Calculated properties

formula; symmetry; system; theory; calculated direct band gap [eV]; observed
GaInSe2; Cm; isolated sheet, 2 layers; PBE0@PBE; 2.505; -
MoSeTe; P63mc; sheet, 1 layer; HSEsol; 1.927; -
SrS; -; (110) film, about 8 Å thick, with Ba for the outermost Sr; HSE06@PBE; 3.011; -
cadmium indium selenide; I-42m; -; revTPSS; 0.904; CdIn2Se4 (pseudocubic, P-42m): smallest direct gap 1.72 eV (300 K, optical)
HgS; P63mc; -; HSE06 hybrid DFT; 0.466; HgS (hexagonal, P3121): band gap 2.0 eV (300 K)
2H-silicon carbide; P63mc; (10-10) surface, 5.4 Å film, hydrogen-capped; r²SCAN+rVV10; 3.915; bulk SiC (cubic, F-43m): smallest direct gap 6.0 eV (300 K)
Zn2SSe; R3m; (11-20) surface, 5.8 Å film; PBE+D3(BJ); 2.244; -
orthorhombic vanadium(V) oxide; Pmmn; (010) surface, 17.5 Å film; revTPSS; 1.563; bulk V2O5 (Pmmn): smallest direct gap 2.3 eV (powder, diffuse reflectance)